DFT results

Crystal & Symmetry & Case & Method & Remark & Result & observed \\
\hline
delafossite CuAlO2 & R-3m & neutral antisite Al on the Cu sublattice, 28-atom simulation cell, +0.8% equibiaxial strain parallel to (0001) & GGA-PBEsol & - & average outward breathing displacement of the defect's nearest neighbours 0.040 Å; maximum atomic displacement in the host lattice 0.104 Å & - \\
Fe2CoPd & P4/mmm & (110) face, 5.8 Å thick & DFT-LDA & - & DOS near E_F (about ±0.2 eV) 0.766 states/eV per atom; degree of spin polarisation around E_F -59.44 %; largest local spin magnetic moment μ_spin 3.016 μ_B & - \\
B3 BeTe & - & - & PBE+D3(BJ) & - & hole eff. mass (directional harmonic avg.) 0.278 mₑ & - \\
In3AlGa2N6 & Cm & - & GGA-PBEsol & - & formation energy per atom -0.3 eV per atom & - \\
ordered In0.8Ga0.2P & Cm & neutral antisite Ga on the P sublattice (site 2 of 5), 30-atom simulation cell & GGA-PBEsol & doubtful: the moment doesn't fit the electron count, so bands are partly filled on this k-mesh & calculated HOMO-LUMO energy gap ΔE_HL 0.000 eV & - \\
Pb2SeTe & P4mm & neutral Se vacancy, 32-atom cell & r²SCAN & - & average outward breathing displacement of the defect's nearest neighbours -0.047 Å; maximum atomic displacement in the host lattice 0.543 Å & - \\
NbNiAl2 & I-4m2 & - & GGA-PBEsol & - & DOS near E_F (about ±0.2 eV) 0.850 states/eV per atom; Fermi velocity averaged over the Fermi surface 2.885 10⁵ m/s; G_Hill 48.79 GPa; Hill Young's modulus E_H 132.2 GPa; elastic tensor component C11 192.1 GPa; elastic tensor component C12 160.8 GPa & - \\
cubic GaN & - & (110) face, 4.9 Å thick & HSE06@PBE & - & calculated band gap E_g 2.4 eV & bulk GaN (F-43m): band gap = 3.28 eV \\
CdSe & - & thin (10-10)-oriented layer, about 15 Å thick, with sulfur in place of the outermost selenium & RPBE & - & ionization potential (IP) 5.7 eV & - \\
TaNi3 & Pmmn & - & SevenNet-l3i5 (machine-learned potential) & - & atomic volume 12 Å3/atom & volume = 12.34 Å³/atom (diffraction) \\
6R-TaS2 & R3m & sheet, 3 layers & r2SCAN+D3(BJ)-ATM+SOC & - & vacuum work function 6.0 eV & TaS2 (P63/mmc): work function = 5.6 eV \\
ordered Ga0.75Al0.25As0.5P0.5 & Cm & (010) face, 5.9 Å thick & optB88-vdW & - & calculated band gap E_g 0.5 eV & - \\
PtSSe & P3m1 & Cr substituting for Pt, 1 in 9 & GGA-PBEsol & - & DOS near E_F (about ±0.4 eV) 0.192 states/eV per atom; degree of spin polarisation around E_F 11.52 %; net μ_spin per cell 2.788 μ_B; largest local spin magnetic moment μ_spin 3.109 μ_B & - \\
NbSiC2 & P3m1 & - & GGA-PBE & - & formation energy per atom 0.1 eV per atom & - \\
RbAuBr3 & C2/m & (010) face, 7.5 Å thick & HSE06@PBE & - & ionization potential (IP) 7.3 eV & - \\
InSbSeTe2 & R3m & isolated sheet, 2-layer slab & PBE+D3(BJ) & - & energy of cleavage 0.4 J/m2 & - \\
wurtzite BP & P63mc & (11-20) face, 6.3 Å thick & r²SCAN & - & calculated band gap E_g 1.6 eV & bulk BP (F-43m): band gap = 2.0 eV (300 K) \\
alpha-Ge3N4 & - & neutral Ge vacancy (site 2 of 2), 28-atom simulation cell & GGA-PBEsol & - & calculated largest E_g near the Fermi energy 1.387 eV; calculated HOMO-LUMO energy gap ΔE_HL 0.000 eV & - \\
HgTe & P3221 & (10-10) face, 9.1 Å thick & GGA-PBEsol & - & specific surface energy 0.4 J/m2 & - \\
ordered Mg0.25Zn0.75F2 & Immm & - & GGA-PBEsol & - & enthalpy of mixing ΔH_mix from the P42/mnm end members ZnF2 and MgF2 1.440 meV per atom & - \\
Zn6Se3TeS2 & P2 & - & PBE+rVV10L+U & doubtful: it includes the strain energy of another functional's geometry & enthalpy of mixing ΔH_mix from the P2 end members Zn2SeTe and Zn2SeS 14.58 meV per atom & - \\
AuInSn & C2/m & - & DFT-LDA & - & DOS near E_F (about ±0.2 eV) 0.389 states/eV per atom & - \\
wurtzite AlP & - & (10-10) face, 10.0 Å thick & PBEsol+D3 & doubtful: it includes the strain energy of another functional's geometry & specific surface energy 1.0 J/m2 & - \\
Cr2NCl & P3m1 & (11-20) surface, 4.7 Å film & GGA-PBEsol & doubtful & DOS near E_F (about ±0.2 eV) 0.992 states/eV per atom & - \\